Computed values

Compound, Space group, Case, Functional, Remark, Result, experimental value
gaseous InHMe, -, name: hydrido(methyl)indium, binary-encounter-Bethe (BEB) theory on Hartree-Fock orbitals with an ωB97M-V threshold, not checked against measurements, ionization rate constant Kiz for Maxwellian electrons at Te = 2 eV 6.9e-16 m³/s; ionization rate constant Kiz for Maxwellian electrons at Te = 3 eV 3.6e-15 m³/s; ionization rate constant Kiz for Maxwellian electrons at Te = 5 eV 1.6e-14 m³/s; ionization rate constant Kiz for Maxwellian electrons at Te = 10 eV 6.7e-14 m³/s, -
GaN, -, "Vac_N-H_i, charge +1, spin 1/2, about Cs symmetry, nucleus: N with 4 Ga at 1.90 to 1.95 Å, 4.76 Å from the atom with the most spin", r2SCAN on HSE06 geometries, this charge is never the stable one, ¹⁴N nuclear quadrupole coupling constant 0.22 MHz; atomic spin population (Voronoi partitioning) 0.028 electrons, -
"Si(100)-(2×1):H,OH in which every dimer carries one OH and one H and every OH sits on the same side of the row", -, "etch step (*Si)2(*SiH)Si(OH) + HBr(g) → (*Si)2(*SiH)SiBr + H2O(g) (HBr replacing OH), periodic surface cell, 1.18 nm² in area", r2SCAN+rVV10, the saddle covers only a later part of the step, "silicon-bromine distance in the transition-state geometry, for the bond that forms 2.72 Å; oxygen-hydrogen distance in the transition-state geometry, for the bond that forms 0.98 Å; r(Br-H) at the TS, bond broken 2.22 Å; r(Si-O) at the TS, bond broken 2.00 Å; lower bound on ν‡, the imaginary frequency at the saddle point 87 cm^-1", -
amorphous In2O3, -, "O atom (neighbours In at 2.07 Å (which has 5 O), In at 2.10 Å (5 O), In at 2.15 Å (7 O), In at 2.31 Å (5 O); 2.66 Å from the defect) at interstitial H (charge -1; as H on metal; nearest metals In at 1.9 Å, In at 2.0 Å, In at 2.8 Å, In at 2.8 Å and In at 3.1 Å)", LAK on r2SCAN geometries, such values missed their lab check; a learned potential made the glass; usually not the lowest form at this charge; includes a lasting rearrangement of the glass, ¹⁷O quadrupole coupling C_Q (eQV_zz/h) -2.26 MHz; electric field gradient asymmetry parameter 0.81, -
HfZrO4, No. 7, "W_Hf-O_i, ordered phase of the alloy, minimum-energy defect configuration at each q", HSE06, not checked against measurements, "ΔEf (q = 0) at a hydrostatic volume change ΔV/V0 = -1.5% 101 meV; ΔEf (q = 0) at a hydrostatic volume change ΔV/V0 = +1.5% -105 meV; ΔE_form (-2% biaxial strain, (001) plane, q = 0) 104 meV; ΔE_form (+2% biaxial strain, (001) plane, q = 0) -226 meV; strain-induced shift in formation energy for charge state q = 0, uniaxial stress along [100], ε = -1% 65 meV; strain-induced shift in formation energy for charge state q = 0, uniaxial stress along [100], ε = +1% -79 meV", -
"vacancy-compensated layered hexagonal Al0.75Sc0.25N (buckling fixed at zero, 18.8 cation% Mg, 6.25% of N sites vacant)", -, "fully relaxed Al27Sc12Mg9N45 supercell, one special quasi-random structure", r2SCAN+rVV10, -, "Q_Bader(Al), mean 2.50 e; Q_Bader(Mg), mean 1.69 e; Q_Bader(Sc), mean 1.87 e; Q_Bader(N), mean -2.33 e", -
"dehydrated amorphous SiO2 with strained, exposed Si sites and 1.4 free OH/nm²", -, "F atom (bonded to Xe, and to Si of the surface) of intact adsorbed XeF2, adsorbate coverage of 0.69 per nm²", HSE06 ΔSCF on r2SCAN+rVV10 geometries, "not checked against measurements; one small patch, and a learned potential made the glass; the surface is metastable, as it has a lower form; at best metastable, as a reacted form is lower; less sure, as electrons probably drifted into a level that the hole pulls down", F 1s binding energy minus that of F bonded to Xe in gaseous XeF2 1.58 eV, -
"ZrO2:Lu (Pca2₁, 6.25% cation-site substitution, 1.56% of O sites vacant for charge balance)", -, "(111)-oriented film at +2% biaxial strain, single Zr30Lu2O63 special quasirandom structure", r2SCAN+rVV10, -, theoretical density 6.093 g/cm3; effective polar phonon frequency 272 cm^-1, -
amorphous InGaZnO4, -, "O atom (bonded to 1 Ga and 2 Zn; 3.22 Å from the defect) at an O vacancy holding two H (charge 0; as two H on metals; the missing O was bonded to 2 In, 1 Ga and 1 Zn; nearest metals Ga at 2.1 Å, In at 2.2 Å, Zn at 2.3 Å, In at 2.5 Å and Zn at 3.2 Å)", r²SCAN, not checked against measurements; a learned potential made the glass; with the core hole its sign may differ, "initial-state ΔBE(O 1s) vs. the O mean in the defect-free film -1.02 eV; O 1s BE shift (initial state only, same atom, defective minus pristine) 0.01 eV", -
amorphous oxide with a metal composition of In:Ga:Zn = 2:2:1, -, "Zn atom (bonded to 3 O; to 4 O without the defect; 3.48 Å from the defect) at interstitial H (charge -1; as a hydroxyl; nearest metals In at 2.5 Å, Zn at 2.5 Å, In at 2.9 Å, Zn at 3.0 Å and In at 3.2 Å)", r²SCAN, "not checked against measurements; a learned potential made the glass; metals trap two of the electrons, and in HSE06 such forms are almost never as stable as charge +1; includes a lasting rearrangement of the glass; without the cell's charged background, about 0.2 eV higher per unit of positive charge; with the core hole its sign may differ", "initial-state ΔBE(Zn 1s) vs. the Zn mean in the defect-free film 0.33 eV; Zn 1s BE shift (initial state only, same atom, defective minus pristine) 0.58 eV", -
fivefold site of ScF3(100), -, "reaction Sc* + 3 F* + 2 HCl(g) → Sc vacancy + ScFCl2(g) + 2 HF(g) at a top Sc atom (originally bonded to 5 F), periodic surface cell, 1.62 nm² in area", HSE06-D3(BJ)//r2SCAN+rVV10, r2SCAN+rVV10 missed its lab check on which materials etch; the vacancy's form may be peculiar to r2SCAN+rVV10, net reaction energy per atom removed 5.96 eV, -
gaseous SiH2(NCO)⁻, -, "singlet, anion of: dihydrido(isocyanato)silicon", ωB97X-D3(BJ), -, ZPE 0.752 eV; ω_min (harmonic) 73 cm^-1; highest ν_harm 2368 cm^-1, -
YPdTl, No. 189, -, r²SCAN, -, cell parameter a 7.821 Å; length of lattice vector c 3.762 Å, "a = 7.748, c = 3.751 Å (diffraction)"
2H-MoSe2 (space group P63/mmc) doped with 2.0×10²¹ cm⁻³ vanadium occupying 12.5% of the molybdenum sites, -, "neutral dopants periodically arranged in the layered bulk, cell fixed to the undoped r2SCAN+rVV10 one, spin-orbit interaction omitted", HSE06 on r2SCAN+rVV10 geometries, not checked against measurements; its carriers are neither clearly free nor bound, energy of the conduction valley at 0.25 of the way from K to H relative to the band edge (undoped host) 0.171 eV; change on doping in the energy of the conduction valley at 0.25 of the way from K to H relative to the band edge -0.080 eV; depth of the valence valley at K below the valence band edge (undoped host) 0.274 eV, -
gas-phase dissociative electron attachment e⁻ + Te(SiMe3)F → Te(SiMe3)⁻ + F, -, -, r2SCAN-D4//ωB97X-D3(BJ), not checked against measurements, thermochemical threshold at 0 K 1.25 eV, -
H interstitial near the interfaces of a Hf0.5Zr0.5O2/SiO2/Si(001) gate stack, -, "upper (001) Si/SiO2 face, interface 1, 1.0 Å into Si, bonded to 2 Si (charge +1) or 1 Si (charge -1)", TASK, one site in one model; a lower state of another sort isn't counted; not converged with the cell's size; its depth differs with its charge; the same calculation in HSE06 missed its lab check, effective Hubbard correlation energy U of the defect at charge 0 -0.94 eV, -
first intermediate in the aqueous cleavage of the Si-O bond of Si(OSiH3)F2-OSiH3 (a cluster model of SiO2) by acid hydrolysis with H3O⁺, -, "3 further explicit waters, etchant at 1 mol/L, associative path; at this point: adduct", B3LYP-D4/C-PCM, -, interatomic distance r(Si-O) for the bond to the departing group 1.629 Å, -
bare Cu(111), -, "inhibitor layer of chlorotrimethylsilane (bound by SiMe3Cl → SiC3H9* + Cl*), 1.48 nm² cell, 0.7 molecules per nm²", r2SCAN+rVV10, this layer may not form, "vdW surface coverage fraction 0.29; largest pinhole diameter 6.8 Å; average layer height above the surface, taken at the molecules' uppermost atoms 4.1 Å", -
the reaction Al(CH3)3Cl* → Al(CH3)3* + Cl* on Rh(111), -, -, harmonic transition-state theory on rev-vdW-DF2, this method missed its lab check on barriers; a pose with a barely broken bond is lower; an earlier saddle may be higher; the saddle is mainly another motion than the bond's breaking; further bonds break past the saddle, log10 k_fwd (s⁻¹) at 200 °C 9.4; log10 k_fwd (s⁻¹) at 300 °C 10.0; log10 k_fwd (s⁻¹) at 400 °C 10.4, -
the gas-phase reaction Fe(PF3)3 → Fe(PF3)2 + PF3, -, -, a collision-limit estimate on r2SCAN-D4//PBE0-D3(BJ), not checked against measurements, upper-limit estimate of log10(k∞ / s⁻¹) at T = 200 °C -0.1; upper-limit estimate of log10(k∞ / s⁻¹) at T = 300 °C 3.4; upper-limit estimate of log10(k∞ / s⁻¹) at T = 400 °C 5.8, -
fluorinated (-111) face of monoclinic-phase HfO2 carrying 18.3 fluorine atoms per square nanometer, -, "surface Hf atom (bonded to 4 O and 3 F; 2.7 Å below the adsorbate-free surface's top heavy atom) beside intact adsorbed SiMe3Cl, adsorbate coverage of 0.76 per nm²", HSE06 ΔSCF on r2SCAN+rVV10 geometries, "its lab check passed, but had no case like this; the surface is metastable, as it has a lower form; its calibration, in a metal, may not carry over; a bond of the surface opens; less sure for a transition metal in a compound", "Hf 4f7/2 binding energy (referenced to the vacuum level of the adsorbate-free surface, calibrated to one measured line) 24.68 eV", -
a shorted capacitor of tetragonal (P4mm) PbTiO3 (001) between Pt(001) electrodes, -, "17 cation planes thick, ending in PbO, at -3% biaxial strain, fcc Pt strained to fit the film, abrupt single-domain model, planes counted from the interface that the polarization points away from", r2SCAN+rVV10, not checked against measurements, mean Bader charge per cation in cation plane 13 1.43 e; mean Bader charge per cation in cation plane 14 2.27 e; mean Bader charge per cation in cation plane 15 1.43 e; mean Bader charge per cation in cation plane 16 2.27 e; mean Bader charge per cation in cation plane 17 1.10 e, -
amorphous InZnO_x (In/Zn = 2/1), -, "O atom (bonded to 4 In; 3.67 Å from the defect) at interstitial H (charge +1; as a hydroxyl; nearest metals Zn at 2.7 Å, In at 2.7 Å, In at 2.9 Å, Zn at 3.0 Å and In at 3.2 Å)", HSE06 on r2SCAN geometries, such values missed their lab check; a learned potential made the glass, ¹⁷O quadrupole coupling C_Q (eQV_zz/h) -1.49 MHz, -
B in place of Al at the 180° domain wall on (21-30) in wurtzite AlN, -, "an IDB* with a kink every 2½ cells, whose step moves those kinks, charge 0, one defect per 82 Å² of wall", HSE06 on r2SCAN+rVV10 geometries, not checked against measurements, "Eb (wall step through the defect, easier direction) 0.742 eV; barrier to the wall stepping through the defect in the less favourable direction 0.746 eV; overall energy barrier for the domain wall to pass the defect, easier direction 1.234 eV; overall energy barrier for the domain wall to pass the defect, harder direction 1.235 eV; pristine-wall migration barrier for the same area of wall 1.011 eV", -
gas-phase reaction CH3CH2CH2CH2CH3 → CH3CH2CH2 + C2H5, -, -, optB88-vdW//PBE0-D3(BJ), -, molar reaction enthalpy at 298 K 349.0 kJ/mol, -
"aqueous conversion of [B(HO2)(OH)3]⁻ (tetrahedral, singlet, ligand bound by 1 O, protonated at O) to [BO(HO2)(OH)]⁻ (trigonal planar, singlet, ligand bound by 1 O, protonated at O)", -, "balanced by liquid water; ligand, in any protonation state: peroxide", PBE0-D3(BJ)/SMD//B3LYP-D4 with no outer waters, not checked against measurements, standard Gibbs free energy change at 25 °C 15.6 kJ/mol, -
isolated neutral Rh–La atom pair, -, "head-on approach along the lowest potential curve found, at the stated c.m. energy", scalar-relativistic LDA, not checked against measurements, classical turning point at 1 eV 1.635 Å; classical turning point at 3 eV 1.603 Å; classical turning point at 10 eV 1.520 Å; classical turning point at 30 eV 1.382 Å; classical turning point at 100 eV 1.174 Å; classical turning point at 300 eV 0.962 Å, -
"borophosphosilicate glass (Si28B6P4O75, B:P:Si = 3:2:14)", -, "reaction P-O + NH3 → P-NH2 + H-O of one molecule with one P-O bond, at one 1.58 Å bond picked for a low transition state and for a low product, with the attacked P bonded to 4 O, and the leaving O to 1 P and 1 Si at an angle of 122° to the bond, in the product", r2SCAN+rVV10, the glass is a bond-switching model; other bonds change too, internuclear distance r between the attacked phosphorus and the leaving oxygen 3.06 Å; distance between the attacked P and the N of the molecule 1.61 Å; separation of the migrating hydrogen from the molecule-derived nitrogen 3.79 Å; leaving O–transferred H separation 0.98 Å, -
Al(C2H5)3* on Al/Sc-terminated Al3Sc(111) with Sc* preadsorbed at 10.3 nm⁻², -, slab area 1.16 × 10⁻¹⁴ cm² per cell, RPBE//rev-vdW-DF2, the same calculation in rev-vdW-DF2 missed its lab check on clean surfaces; the surface itself rearranges, "adsorbate binding energy (negative = attractive) -1.77 eV; E_ads − E_ads(clean surface), positive if weaker -1.72 eV", -
amorphous oxide with a metal composition of In:Ga:Zn = 2:1:3, -, "In atom (bonded to 5 O; 3.75 Å from the defect) at an O vacancy holding one H (charge -1; as H on metal; the missing O was bonded to 1 In, 2 Ga and 1 Zn; nearest metals Ga at 1.3 Å, In at 1.7 Å, Zn at 2.7 Å, Ga at 3.1 Å and Zn at 3.3 Å)", r²SCAN, "such values missed their lab check, which had only other elements; a learned potential made the glass; metals trap two of the electrons, and in HSE06 such forms are almost never as stable as charge +1", ¹¹⁵In nuclear quadrupole coupling constant (C_Q) -168 MHz; electric field gradient asymmetry parameter 0.83, -
pristine TiN(100), -, "C atom (bonded to 3 C) of intact adsorbed Pt(MeCp)Me3, adsorbate coverage of 0.86 per nm²", PBEsol ΔSCF on r2SCAN+rVV10 geometries, "not checked against measurements; partly dissociated, with a bond stretched by over 18%", "core-level C 1s binding-energy shift (relative to C bonded to 3 C and Pt in gaseous Pt(MeCp)Me3, after adding the adsorbate-free surface's work function) -2.95 eV", -
hcp Ca, -, "single-crystalline, (0001) top surface, I ∥ [11-20], specularity parameter p = 0 at all surfaces", r2SCAN + a Boltzmann size-effect model, not checked against measurements, electrical resistivity at T = 295 K for a square cross-section interconnect line with 5 nm width 44.3 μΩ-cm; electrical resistivity at T = 295 K for a square cross-section interconnect line with 10 nm width 26.7 μΩ-cm; electrical resistivity at T = 295 K for a square cross-section interconnect line with 20 nm width 17.7 μΩ-cm, -